Computed values

| compound | space group | case | method | remark | result | observed |
|---|---|---|---|---|---|---|
| tetragonal BiOCl | - | - | r²SCAN+D4 | - | a-axis length 3.888 Å; lattice parameter c 7.430 Å | a = 3.887, c = 7.354 Å (diffraction) |
| Ti3GeC2 | P63/mmc | - | PBE+D3 | - | bulk modulus K 191 GPa | bulk modulus = 169 GPa (sound velocities) |
| tetragonal CuFeSe2 (copper iron selenide) | P-42m | - | rVV10 | in its own antiferromagnetic order | magnetic moment 0.00 μB/atom | - |
| cubic Nb-Rh compound NbRh3 | Pm-3m | - | PBE+D3 | - | C33 436 GPa; C44 202 GPa; C66 202 GPa | - |
| cubic CdSc2S4 (cadmium scandium sulfide) | Fd-3m | - | PBE0 | - | calculated direct band gap 2.65 eV | band gap = 2.3 eV (spinel) |
| B2 ScPt | Pm-3m | - | PET-MAD (a learned potential that was trained on r²SCAN), at its own relaxed structure and not DFT's | - | formation energy from the elements -1.32 eV per atom | formation enthalpy = -209.6 kJ/mol, or -1.086 eV/atom |
| tetragonal Ba4Ga4SnSe12 (barium gallium tin selenide) | P-421c | geometry from r2SCAN plus rVV10 nonlocal correlation | B3LYP | - | calculated direct band gap 2.72 eV | band gap = 2.16 eV (tetragonal) |
| Os2Si3 | Pbcn | - | r²SCAN+D4 | - | a-axis length 11.157 Å; b 8.944 Å; lattice parameter c 5.577 Å | a = 11.094, b = 8.927, c = 5.551 Å (diffraction, on the paper's own axes) |
| KPb2Cl5 | P21/c | - | PBE0 | it relaxed far from the starting structure | C33 36.9 GPa; C44 11.1 GPa; C66 12.5 GPa | - |
| inverse spinel MgIn2S4 | Imma | - | r²SCAN+rVV10 | in the model cell's axes, which needn't be the real crystal's | C11 132 GPa; C12 39.1 GPa; C13 67.1 GPa; C33 97.9 GPa; C44 42.2 GPa; C66 15.5 GPa | - |
| InP (indium phosphide) | - | - | PBE+D3 | - | volume 25.6 Å³ per atom | volume = 25.41 Å³/atom (diffraction) |
| tetragonal Cr5B3 (chromium boride) | I4/mcm | - | PBE+D3 | - | magnetic moment 0.00 μB/atom | - |